DFT results

GGA-PBEsol run on PtNi in P3̄m1 finished: net spin moment = 0.51 μB/atom; vs experiment: Ni0.5Pt0.5 (alloy, Fm-3m): saturation moment per atom = 0.22 μB (average moment per atom)
GGA-PBEsol run on PtFe in Pm3̄m (remark: not the ground state) finished: net spin moment = 1.71 μB/atom; vs experiment: PtFe (P4/mmm): saturation moment per atom = 1.7 μB (magnetization)
r²SCAN run on CoNi2Pt in P2/m finished: net spin moment = 0.95 μB/atom
GGA-PBEsol run on Fe2PtNi in Pmmm, +2.4% uniaxial strain along [010] finished: net spin moment = 1.58 μB/atom
GGA-PBE run on MoWRu₄Co₂ in P6̄m2 finished: net spin moment = 0.38 μB/atom
r²SCAN run on HMnO₂ in Cmcm finished: net spin moment = 1.00 μB/atom
DFT-LDA run on VCr2Sn in Fm-3m (remark: doubtful) finished: net spin moment = 0.74 μB/atom
GGA-PBEsol run on Fe₃CoPdNi in Amm2, -1.5% strain applied along the [001] axis finished: net spin moment = 1.73 μB/atom